- ordered W0.5Mo0.5Pt (Pmm2): PBEsol resistivity at 300 K 20.1 μΩ cm
- Rb2CdF4 (I4/mmm): r2SCAN calculated smallest direct gap 5.655 eV
- famatinite-type Cu3AsSe4, shear strain of +4.5% between the [110] and [001] directions: PET-MAD-S 1.6 (machine-learned potential) lowest optical phonon at the zone centre (negative if imaginary) 62.05 cm⁻¹
- ZrRh2Au (P4/mmm): PET-OMat-S (machine-learned potential) bulk modulus 186 GPa
- Ni2AuCd (P4/mmm), +1% uniaxial strain along [100]: HSE06 volume 14.3 Å³ per atom
- NaIn2I2Cl (C2/c): WC calculated band gap 1.47 eV
- CdHg4Te5 (R3m): Stillinger-Weber (force field) (remark: without LO-TO splitting) highest zone-center phonon frequency 198 cm⁻¹ [lab value: Hg0.8Cd0.2Te (alloy, F-43m): highest zone-centre phonon = 151.5 cm⁻¹ (film, 300 K, far-infrared reflectivity)]
- Ti2RhC (P63/mmc): MACE-MPA-0 (machine-learned potential) lowest optical phonon at the zone centre (negative if imaginary) 56.93 cm⁻¹
- ScPdAuSn (F-43m): r2SCAN volume 18.4 Å³ per atom
- WCl6 (R-3), P = 2 GPa: LDA volume 20.8 Å³ per atom [lab value: WCl6 (R-3) at ambient pressure: volume = 25.50 Å³/atom (diffraction)]
- Ag2ZnSnS3Se (P1): AM05 volume 23.4 Å³ per atom
- L21 Co2FeAl, ε_biax = -2% in the (001) plane: r2SCAN lowest optical phonon at the zone centre (negative if imaginary) 255.7 cm⁻¹
- Ca3AlO (Pm-3m), -1% uniaxial deformation along [110]: AM05 (remark: doubtful: the k-mesh, or the interpolation on it, may be too coarse) volume 22.0 Å³ per atom
- MgCdZnO3 (P3m1), ε_biax = -1.5% in the (0001) plane: r2SCAN volume 13.0 Å³ per atom
- LaBr2 (R3m), ε_biax = +2.4% in the (0001) plane: LDA mean Fermi velocity 0.981 10⁵ m/s
- YScIn2N4 (P4/mmm), ε_biax = +2.4% in the (001) plane: HSE06 calculated smallest direct gap 0.925 eV, energy relative to the unstrained cell 14.53 meV/atom, mean in-plane stress, positive in tension 7.121 GPa
- InAl4N2P3 (R3m): r2SCAN calculated smallest direct gap 0.208 eV
- NiSi2 (Fm-3m), +6.75% shear strain between [110] and [001]: HISS density of states within about 0.2 eV of the Fermi level 0.229 states/eV per atom, mean Fermi velocity 7.404 10⁵ m/s, energy relative to the unstrained cell 15.95 meV/atom, shear stress 6.788 GPa
- CdHgZn4S6 (P3m1): r2SCAN volume 21.5 Å³ per atom
- AgCuIn2S4 (I-42m): HSEsol calculated smallest direct gap 0.998 eV
- HfTiSe3Te (P3m1): rVV10 density 6.445 g/cm³, mean distance to the nearest neighbour 2.684 Å, lattice constant a 3.736 Å, lattice constant c 12.59 Å, mean distance from the Ti site to its 6 nearest neighbours 2.620 Å
- Zr2N2O (I4/mmm): r2SCAN (remark: doubtful) hole mass (harmonic mean over directions) 0.751 m_e
- Ag4Li2InGa (P4/mmm): HSE06 (remark: without LO-TO splitting) highest zone-center phonon frequency 331 cm⁻¹
- NbRu5Si4 (P4/mmm): PET-OMat-S (machine-learned potential) lowest optical phonon at the zone centre (negative if imaginary) 40.81 cm⁻¹
- Sr3Ga2SnPb (Imm2), keeping the Sr3Ga2SnGe lattice: r²SCAN+SOC density of states within about 0.2 eV of the Fermi level 0.262 states/eV per atom
- ordered Sn0.5Ge0.5O2 (P21/c): PET-OMat-S (machine-learned potential) volume 10.3 Å³ per atom
- Ra3Sr3SO5 (Cm): r2SCAN density 6.490 g/cm³, mean distance to the nearest neighbour 2.578 Å, lattice constant a 6.997 Å, lattice constant b 11.85 Å, lattice constant c 6.903 Å, β of the conventional cell 109.7 °
- ScInGaN3 (P3m1): HSE06 calculated smallest direct gap 2.889 eV
- HfCuNi3Zn (R3m): HSE06 (remark: without LO-TO splitting) highest zone-center phonon frequency 378 cm⁻¹
- Ga2Al3N5 (R3m): LDA calculated smallest direct gap 2.932 eV [lab value: Al0.6Ga0.4N (alloy, wurtzite, P63mc): band gap = 4.72 eV (film, 295 K, optical transmission)]
- ZrTaRh2 (P4/mmm): HSE06 formation energy -0.73 eV per atom
- Rh2PtNiAl4 (R-3m): HSEsol density of states within about 0.2 eV of the Fermi level 0.442 states/eV per atom